DFT results

tetragonal Al4Fe8U (#139) by r²SCAN -> cell volume per atom 14 Å^3/atom
Pd3Pt4Ag2 (P3m1) by r²SCAN -> cell volume per atom 16 Å^3/atom
monoclinic Nb2Se3 (#12) by r²SCAN -> cell volume per atom 21 Å^3/atom; vs measured: Nb2Se3 (P21/m): volume = 20.02 Å³/atom (diffraction)
monoclinic C5H9NO (#14) by r2SCAN+rVV10 -> cell volume per atom 8 Å^3/atom
monoclinic RhKF4 (#14) by r²SCAN -> cell volume per atom 14 Å^3/atom
rhombohedral Ba2CaB2O6 (#166) by r²SCAN -> cell volume per atom 14 Å^3/atom; vs measured: Ba2CaB2O6 (C2/m): volume = 13.76 Å³/atom (diffraction)
CaPdZn4 (F-43m) by r²SCAN -> cell volume per atom 16 Å^3/atom
triclinic Tl2GeSe3 (#2) by r2SCAN+rVV10 -> cell volume per atom 29 Å^3/atom